First-principles data

| Crystal | Space group | Functional | Remark | E_f [eV atom⁻¹] | experiment |
|---|---|---|---|---|---|
| CsRbZnTe | F-43m | WC | - | -0.5 | - |
| Ba4PbTeSe4 | I4/m | r²SCAN | - | -2.0 | - |
| Zn2MgO3 | P-3m1 | RPA@r²SCAN | - | -2.1 | - |
| Sr2GaSbO6 | I4/m | mBEEF | - | -2.5 | - |
| RhAlI6 | C2 | LDA | - | -1.0 | - |
| GdRbO2 | R-3m | SevenNet-0 (machine-learned potential) | - | -2.4 | - |
| Ti2MoC2Si | P3m1 | LDA | doubtful: it includes the strain energy of another functional's geometry | -0.6 | - |
| CdPb3Se3Te | R3m | GGA-PBEsol | - | -0.4 | - |
| NaRhSe2 | R3m | PET-MAD-S 1.6+D3(BJ) (machine-learned potential) | - | -0.8 | - |
| marcasite-type RuSb2 | - | HSE06 | - | -0.4 | formation enthalpy -50.39 kJ/mol (powder, high-temperature direct synthesis calorimetry) |
| VW3 | P4/mmm | MACE-MPA-0 (machine-learned potential) | - | -0.1 | - |
| AgCo2Al3 | P4/mmm | HSE06 | doubtful: it includes the strain energy of another functional's geometry | -0.3 | - |
| CuInSn | P4/nmm | WC | doubtful: it includes the strain energy of another functional's geometry | 0.0 | - |
| Ga2AlBN4 | P-42m | PBEsol+D3 | - | -0.8 | - |
| KBaSb | F-43m | HSE06 | - | -0.9 | - |
| Mg4ZnO5 | I4/m | GGA-PBEsol | - | -2.5 | - |